LiRhAl2 (Fm-3m): theory against experiment

Lattice constant a. Calculations give 5.982 Å with DFT-PBEsol, 5.993 Å with DFT-r2SCAN and 6.033 Å with DFT-PBE. In the lab it is 5.977 Å (diffraction).

Volume. Calculations give 13.45 Å³/atom with DFT-r2SCAN, 13.41 Å³/atom with MS0, 13.61 Å³/atom with optB86b-vdW, 13.11 Å³/atom with DFT (LDA), 13.56 Å³/atom with WC, 13.38 Å³/atom with r²SCAN+rVV10, 13.38 Å³/atom with DFT-PBEsol, 13.76 Å³/atom with vdW-DF-cx, 13.73 Å³/atom with DFT-PBE, 13.42 Å³/atom with rSCAN, 13.51 Å³/atom with PET-MAD-S 1.6 (machine-learned potential), 13.38 Å³/atom with DFT-HSE06, 13.28 Å³/atom with HISS and 13.72 Å³/atom with optB88-vdW. Measurements give 13.35 Å³/atom (diffraction).